First-principles data

trigonal BiTeI in P3m1 | B3LYP (remark: it relaxed far from the starting structure; the highest of several in any direction) | LO(Γ) frequency 146 cm⁻¹
beta-PbF2, on the r2SCAN structure | r2SCAN with independent particles and HSE06's gap, where absorption reaches 1 per μm (remark: by direct transitions alone, 0.13 eV above the indirect gap) | computed optical gap E_opt 5.86 eV [experiment: band gap = 5.0 eV (CaF2 type, approximate)]
Zr5Sn3 in P63/mcm | r²SCAN | energy of cohesion 5.39 eV/atom
AlV4S8 in F-43m | BEEF-vdW | average volume per atom 17.9 Å3/atom
Rb2CuCl4 in Cmce | r2SCAN0 | compression modulus 19 GPa
cryolite-type YK3F6 in P21/c | r2SCANh (remark: without LO-TO splitting) | highest optical phonon frequency at Γ 468 cm⁻¹
rhombohedral Cr2S3O12 in R-3 | LAK | computed band-gap energy 3.24 eV
rutile SnO2, on the r2SCAN structure | an optimally tuned hybrid with spin-orbit coupling | computed minimum vertical gap between the valence and conduction bands 3.54 eV [experiment: band gap = 3.6 eV (300 K, optical)]
green phase CuDy2BaO5 | r2SCANh (remark: 4f levels left out) | computed minimum vertical gap between the valence and conduction bands 3.00 eV
tetragonal NdTe2 in P4/nmm | SCAN (remark: 4f levels left out) | computed band-gap energy 0.00 eV [experiment: band gap = 0.48 eV]
cubic AuNb3 in Pm-3n | B3LYP | average volume per atom 18.3 Å3/atom [experiment: volume = 17.73 Å³/atom (diffraction)]
cubic Ru4CeP12 in Im-3 | r2SCAN+D4 (remark: in its own antiferromagnetic order) | net spin moment 0.00 μ_B/atom
cubic Ba6Ge25 in P4132 | HSEsol | average volume per atom 24.4 Å3/atom
rhombohedral CrSc3O6 in R-3 | revPBE+D3 | lattice parameter along the a axis 8.775 angstrom | cell length c 10.192 angstrom [experiment: a = 8.82, c = 10.22 Å]
CePO4 in P21/c | HSEsol | aggregate shear modulus 58.6 GPa | polycrystalline elastic modulus E 152 GPa | isotropic Poisson's ratio 0.296 | elastic tensor component C11 271 GPa | elastic tensor component C12 76.4 GPa | elastic tensor component C13 74.8 GPa [experiment: shear modulus = 58 GPa (polycrystal), Young's modulus = 150 GPa (polycrystal)]
orthorhombic VAgK2S4 in Fddd, on the r2SCAN+rVV10 structure | G0W0 from r2SCAN | computed band-gap energy 2.64 eV
orthorhombic Pb3B3O10N in Pnma | B3LYP | average volume per atom 14.7 Å3/atom [experiment: volume = 13.46 Å³/atom (293 K, diffraction)]
hexagonal Bi2Ge3O9 in P63/m | r2SCAN+D4 | compression modulus 55 GPa
monoclinic Ba(IO3)2·H2O in C2/c | HSE06, corrected for spin-orbit coupling | computed minimum vertical gap between the valence and conduction bands 5.35 eV
C15 Pt2La in Fd-3m | revPBE | net spin moment 0.00 μ_B/atom
half-Heusler NiHoSb | MS2 | average volume per atom 20.2 Å3/atom [experiment: volume = 20.46 Å³/atom (diffraction)]
monazite-type CrPbO4, on the r2SCAN structure | DD-RSH-CAM with spin-orbit coupling | computed band-gap energy 3.68 eV [experiment: band gap = 2.3 eV]
cubic Pt3Tm in Pm-3m | r2SCAN+D3 | formation energy per atom -1.18 eV/atom [experiment: formation enthalpy = -364 kJ/mol, or -0.944 eV per atom (give or take 0.022, by direct synthesis calorimetry)]
Ba2YGaTe5 in Cmc21 | rev-vdW-DF2 | average volume per atom 35.1 Å3/atom [experiment: volume = 34.73 Å³/atom (153 K, diffraction)]
hexagonal AlTi3C2 in P63/mmc | r2SCAN0 | elastic tensor component C33 354 GPa | elastic tensor component C44 143 GPa | elastic tensor component C66 172 GPa
tetragonal MoSrO4 | PBEsol | frequency of the highest optical mode at Γ with LO–TO splitting 903 cm⁻¹
CrB-type ScSi | r2SCAN+rVV10 | energy of cohesion 5.41 eV/atom
SnP2S6 in R3, on the r2SCAN+rVV10 structure | HISS | computed band-gap energy 2.58 eV [experiment: band gap = 2.3 eV (layered rhombohedral R3, single crystal, UV-Vis-NIR transmission)]
L12 Cu3Au in Pm-3m | BLYP | average volume per atom 14.4 Å3/atom [experiment: volume = 13.08 Å³/atom (diffraction)]
KIO4 in I41/a | BLYP (remark: of the electrons alone, at long wavelengths) | real part of the refractive index 1.61 | birefringence Δn 0.0306 [experiment: refractive index = 1.6205 (tetragonal, at 589 nm)]
half-Heusler BiPdLa | optB86b-vdW | average volume per atom 27.3 Å3/atom
tetragonal InCsCl3 in I4/m | HSEsol | formation energy per atom -1.60 eV/atom